First-principles data

Within DFT (PBEsol), RuMo (space group R-3m) is found to have an electronic density of states near the Fermi level (within about 0.2 eV) of 1.045 states/eV per atom.
zinc-blende GaSb (space group F-43m) (+1.6% uniaxial strain along [001]) was studied in DFT (PBEsol), where its V/N equals 28.7 Å^3/atom.
Within DFT (PBEsol), tetragonal SrLaAlO₄ (strontium lanthanum aluminum oxide) (space group I4mm, No. 107) is found to have a formation energy of -3.29 eV atom⁻¹.
Within DFT (PBEsol), trigonal ordered Hg₀.₅Zn₀.₅Se (space group P3m1, No. 156) (remark: doubtful) is found to have a second-order elastic constant C44 of 16.59 GPa, a Poisson's ratio from the Hill-averaged bulk and shear moduli of 0.355, a longitudinal wave velocity of the polycrystalline aggregate of 3.411 km s⁻¹, a polycrystalline transverse sound velocity of 1.619 km s⁻¹ and a Θ_D (elastic) of 184.2 K.
CuPt-ordered InGaAs2 (space group R3m) (+4.5% biaxial strain in the (0001) plane) was studied in DFT (PBEsol), where its lowest zone-center optical phonon frequency (negative if imaginary) equals 48.06 cm-1.
Within DFT (PBEsol), Pt2ZrGeN4 (space group Cm) is found to have a theoretical density of 9.418 g/cc, a mean nearest-neighbour distance of 1.918 angstrom, a lattice parameter along the a axis of 8.581 angstrom, a b lattice parameter of 5.954 angstrom, a c of 5.341 angstrom and a conventional unit cell angle β of 128.0 deg.
Within SevenNet-0 (machine-learned potential), tetragonal NaLaTi₂O₆ (sodium lanthanum titanium oxide) (space group I4̄2m, No. 121) is found to have a lowest zone-center optical phonon frequency (negative if imaginary) of -104.1 cm-1.
Within DFT (PBEsol), R8 Ge is found to have a V/N of 20.6 Å^3/atom. In the lab, Ge (Fd-3m) shows a volume of 22.64 Å³/atom (298 K, diffraction).
tetragonal LiLaNb₂O₇ (lithium lanthanum niobium oxide) (space group I4̄m2, No. 119) was studied in DFT (PBEsol), where its lattice parameter along the a axis equals 3.861 angstrom, its c equals 19.69 angstrom, its theoretical density equals 5.019 g/cc and its mean nearest-neighbour distance equals 2.006 angstrom.
orthorhombic O6 Pb1 Sn1 Ti1 Zr1 (space group Imm2, No. 44) (+2.4% (001) biaxial strain, out-of-plane dimension fixed) was studied in PET-OMAD-S (machine-learned potential), where its E(ε) − E(0) equals 13.99 meV atom⁻¹ and its mean in-plane stress (negative in compression) equals 6.612 GPa.
Within DFT (LDA), trigonal ordered In₀.₂₅Ga₀.₂₅Al₀.₅N (space group P3m1, No. 156) (uniaxially strained by +3% along [0001]) is found to have a computed band gap E_g of 0.93 eV.
Within PET-OMat-S (machine-learned potential), monoclinic CoIr₃Si₄ (cobalt iridium silicide) (space group Pm, No. 6) is found to have a Voigt–Reuss–Hill shear modulus of 94.03 GPa, a Hill-averaged Young's modulus of 244.8 GPa, a Poisson's ratio from the Hill-averaged bulk and shear moduli of 0.302, a longitudinal wave velocity of the polycrystalline aggregate of 5.425 km s⁻¹, a polycrystalline transverse sound velocity of 2.891 km s⁻¹ and a Θ_D (elastic) of 400.9 K.
monoclinic ordered Ge₀.₇₅Si₀.₂₅O₂ (space group P2, No. 3) was studied in HSE06@PBE, where its computed E_g (direct) equals 3.845 eV.
Within DFT (PBE), rhombohedral C3 Ge2 Zn2 (space group R3m, No. 160) is found to have a formation energy of 0.81 eV atom⁻¹.
Within DFT (PBEsol), orthorhombic ZrO₂ (zirconium oxide) (space group Pca2₁, No. 29) (remark: doubtful) is found to have a V/N of 11.1 Å^3/atom. As measured, ZrO2 (Pca21) has a volume of 11.28 Å³/atom (diffraction).
tetragonal Pb1 Se1 Sn4 Te4 (space group I4/mmm, No. 139) (biaxially strained by +1% in the (001) plane) was studied in MACE-MPA-0 (machine-learned potential), where its V/N equals 32.8 Å^3/atom.
W (space group Fm-3m) was studied in PET-MAD-S 1.6 (machine-learned potential), where its V/N equals 16.1 Å^3/atom. Experimentally, W (Im-3m) has a volume of 15.85 Å³/atom (diffraction).
A two-dimensional (2D) nanosheet of Nb1 S5 Se1 W2 was studied in DFT (PBE), where its electronic density of states near the Fermi level (within about 0.2 eV) equals 0.356 states/eV per atom.
trigonal ScY₃O₆ (scandium yttrium oxide) (space group P3̄m1, No. 164) (in the ScIn₃O₆ lattice) was studied in DFT (PBE), where its mean nearest-neighbour distance equals 2.150 angstrom and its first-shell ⟨d⟩ at the Y site equals 2.173 angstrom.
monoclinic IrPt₃Si₄ (iridium platinum silicide) (space group Pm, No. 6) (uniaxially strained by -3% along [001]) was studied in DFT (PBE), where its V/N equals 14.9 Å^3/atom.
Within DFT (r2SCAN), rhombohedral K₄CdP₂ (potassium cadmium phosphide) (space group R3̄m, No. 166) (uniaxially strained by +1.6% along [112̄0]) is found to have a V/N of 36.4 Å^3/atom.
tetragonal SrRuO₃ (space group I4/mcm, No. 140) (uniaxially strained by +1% along [001]) was studied in DFT (PBE), where its mean lateral strain ε_lat equals -0.289 %.
Within MACE-MPA-0 (machine-learned potential), orthorhombic Ba1 Nb1 O6 Pb1 Sr1 (space group Pmmm, No. 47) (remark: without LO-TO splitting) is found to have an ω_max(Γ) of 668 cm-1.
CaMnAsBi (space group I4/mmm) (+1.5% biaxial strain in the (001) plane) was studied in DFT (PBE), where its lattice parameter along the a axis equals 4.400 angstrom, its c equals 20.61 angstrom, its theoretical density equals 6.308 g/cc, its mean nearest-neighbour distance equals 2.898 angstrom, its minimum distance from Ca to its nearest neighbors equals 3.340 angstrom and its longest center-to-vertex distance in the Ca coordination polyhedron equals 3.414 angstrom.